PET-MAD-S 1.6 (machine-learned potential) gives RbN$_{3}$ in P4/mmm, No. 123 a volume per atom of 20 A^3/atom.
MACE-MPA-0 (machine-learned potential) predicts that Ti$_{2}$Sn in P6$_{3}$/mmc, No. 194 has a volume per atom of 18 A^3/atom. When Ti2Sn (P63/mmc) is measured, the volume is 17.81 Å³/atom (diffraction).
PBEsol predicts that SrTiF5 in C2/c (at 3 GPa) has a volume per atom of 15 A^3/atom.
r²SCAN gives Hf$_{4}$SiC$_{2}$As in P$\bar{6}$m2, No. 187 a volume per atom of 16 A^3/atom.
PBEsol predicts that Cd$_{2}$Si$_{2}$AsSb$_{3}$ in C2, No. 5 has a volume per atom of 28 A^3/atom.
HSE06 gives Y$_{4}$BiAsO$_{4}$ in Cmmm, No. 65 a volume per atom of 19 A^3/atom.
SevenNet-0 (machine-learned potential) predicts that B2 TiCu in Pm-3m has a volume per atom of 15 A^3/atom. As measured, TiCu (P4/mmm) has a volume of 14.08 Å³/atom (diffraction).
r²SCAN gives HfAgGa in P$\bar{6}$m2, No. 187 a volume per atom of 18 A^3/atom.
PBEsol gives Zr$_{4}$As$_{3}$PTe$_{2}$Se$_{2}$ in P1, No. 1 a volume per atom of 21 A^3/atom.
GFN1-xTB (tight binding) predicts that TiSi3C4 in P-4m2 has a volume per atom of 11 A^3/atom.
r2SCAN+D3(BJ) gives ScFBrI in R3m, No. 160 a volume per atom of 23 A^3/atom.
BEEF-vdW predicts that CuAu-type CuInS$_{2}$ (+3% biaxial strain in the (110) plane) has a volume per atom of 23 A^3/atom. Experiment gives unstrained CuInS2 (I-42d) a volume of 21.04 Å³/atom (diffraction).
SevenNet-0 (machine-learned potential) gives PbSiO$_{4}$ in I$\bar{4}$, No. 82 a volume per atom of 20 A^3/atom.
PET-OMat-S (machine-learned potential) gives MgMnC$_{2}$O$_{6}$ in R$\bar{3}$, No. 148 (-1% biaxial strain in the (10-10) plane) a volume per atom of 10 A^3/atom.
PBEsol predicts that CaTiN2 in R-3m has a volume per atom of 11 A^3/atom. Experimentally, CaTiN2 (Pmmn) has a volume of 13.41 Å³/atom (293 K, diffraction).
rigid-ion Morse (force field) predicts that Li2SnO3 in Cmmm (+2.4% uniaxial strain along [100]) has a volume per atom of 11 A^3/atom.
AM05 gives Ni$_{5}$GeSi in P4/mmm, No. 123 a volume per atom of 11 A^3/atom.
LDA gives B20 CoSi in P2$_{1}$3, No. 198 (+1.2% uniaxial strain along [110]) a volume per atom of 10 A^3/atom.
r²SCAN predicts that Ag$_{2}$CdSiSSe$_{3}$ in Cm, No. 8 (-1% biaxial strain in the (001) plane) has a volume per atom of 25 A^3/atom.
r²SCAN gives Hf$_{4}$CoMg in P4/mmm, No. 123 a volume per atom of 20 A^3/atom.
LAK gives Pb$_{2}$SnSTe$_{2}$ in P3m1, No. 156 (at 3 GPa) a volume per atom of 32 A^3/atom.
rVV10 predicts that Bi2SSe2 in R-3m has a volume per atom of 29 A^3/atom.
rVV10 predicts that Ru$_{2}$CuAl$_{6}$ in P$\bar{3}$m1, No. 164 has a volume per atom of 17 A^3/atom.
optPBE-vdW predicts that Bi$_{2}$Se$_{3}$ in R$\bar{3}$c, No. 167 has a volume per atom of 33 A^3/atom. Measurements on Bi2Se3 (R-3m) find a volume of 28.38 Å³/atom (diffraction).
r²SCAN gives Ag$_{2}$HgSnS$_{3}$Te in Cm, No. 8 a volume per atom of 27 A^3/atom.
r2SCAN+SOC predicts that ZnCdTe$_{2}$ in P$\bar{4}$m2, No. 115 (1 + 1 superlattice) has a volume per atom of 32 A^3/atom.
PET-OMAD-S (machine-learned potential) gives MgBeGe$_{2}$P$_{4}$ in I$\bar{4}$, No. 82 a volume per atom of 20 A^3/atom.
HSE06 gives RbK3Cu4O4 in Imm2 a volume per atom of 23 A^3/atom.
r2SCAN+rVV10 gives LaNbO4 in Cmc21 a volume per atom of 14 A^3/atom. In the lab, LaNbO4 (C2/c) shows a volume of 13.85 Å³/atom (diffraction).
HSE06 gives Ta2AsP in Imm2 a volume per atom of 16 A^3/atom.
HSE06 gives cubic antiperovskite Sr$_{3}$GeO in Pm$\bar{3}$m, No. 221 a volume per atom of 26 A^3/atom. As measured, Sr3GeO (Pnma) has a volume of 25.73 Å³/atom (diffraction).
PBEsol gives YScCu$_{2}$O$_{2}$Se$_{2}$ in P4mm, No. 99 a volume per atom of 15 A^3/atom.